Calculations on a (100)-oriented surface of tetragonal Cs₄TeHI (space group I4mm) (14.1 Å film) with WC yield an ionization potential (IP) of 2.2 eV.
With HSE06+D3(BJ), we obtain for a substitutional Ag impurity at the Ge site (Ag(Ge)) in orthorhombic copper germanate (space group Pmma) (1 in 8) (remark: not the ground state) a theoretical widest band gap in the vicinity of the Fermi level of 1.029 eV, a theoretical HOMO-LUMO energy gap ΔE_HL of 1.029 eV, a total spin moment m_s of the cell of 5 Bohr magnetons and a highest spin moment of any atom of 0.761 Bohr magnetons. Measurements on undoped CuGeO3 (Pmma) find an optical gap of 3.5 eV (roughly, at an unstated temperature, from the absorption edge).
With PET-OMat-S+D3(BJ) (machine-learned potential), we obtain for Hg substituting for As (site 1 of 2) in monoclinic As2Se3 (space group P21/c) (1 in 16) a substitution energy E_sub of 0.8 eV.
Calculations on a (100)-oriented surface of triclinic HgTl₄S₂ (space group P1̄) (7.8 Å film) with vdW-DF-C09 yield a theoretical direct gap E_g,dir of 1.011 eV.